First-principles data

| crystal | space group | system | expt. | theory | result |
|---|---|---|---|---|---|
| tetragonal I | I4/mmm, tetragonal | at 6 GPa | - | r2SCAN+D3(BJ) | change in cell volume -17.97 % |
| rhombohedral Mg7 S3 Te4 | R3m, rhombohedral | - | - | r²SCAN | electron effective mass 0.28 m0 |
| hexagonal Ga1 Mn1 O3 | P6₃/mmc, hexagonal | - | - | SCAN | density of states within about 0.2 eV of the Fermi energy 0.235 states/eV per atom; spin polarization around the Fermi energy 100 %; maximum local spin moment 3.903 Bohr magnetons |
| orthorhombic Ba1 Co1 Fe1 P2 | F222, orthorhombic | - | - | r²SCAN | volumetric mass density 5.916 g/cm^3; mean distance to the closest neighbouring atom 2.407 Å; unit cell dimension a 5.292 Å; b-axis lattice constant 12.59 Å; c 15.88 Å |
| tetragonal Cr1 Pt3 Si4 Y2 | P4̄m2, tetragonal | - | - | r²SCAN | aggregate shear-wave velocity V_S 2.672 km/s; elastic Debye temperature θ_D 345.8 K |
| rhombohedral Bi1 Cs1 S1 Se1 | R3m, rhombohedral | +0.8% biaxial strain in the (0001) plane | - | r2SCAN+SOC | calculated VBM–CBM gap 0.89 eV |
| orthorhombic As1 Sc4 Te3 | Cmmm, orthorhombic | - | - | PBEsol | average volume per atom 23.4 Å³ per atom |
| tetragonal Al1 Fe1 La2 O6 | P4/mmm, tetragonal | - | - | r²SCAN | net spin moment 0.50 μB per atom |
| cubic Ga1 Mn1 Pd2 | Fm3̄m, cubic | - | formation enthalpy = -218 kJ/mol, or -0.565 eV/atom (L21) | OFR2 | ΔH_f -0.47 eV/atom |
| monoclinic C6 V1 Zr5 | C2/m, monoclinic | - | - | r²SCAN | ΔH_f -0.91 eV/atom |
| rhombohedral Hf1 Pb1 S3 | R3c, rhombohedral | -2.4% biaxial strain in the (0001) plane, other dimensions held | - | PBEsol | electron effective mass 0.34 m0 |
| hexagonal ZnTe | P6₃mc, hexagonal | -1.5% biaxial strain in the (11-20) plane | unstrained ZnTe (P63mc): volume = 27.59 Å³/atom (diffraction) | r²SCAN | average volume per atom 28.1 Å³ per atom |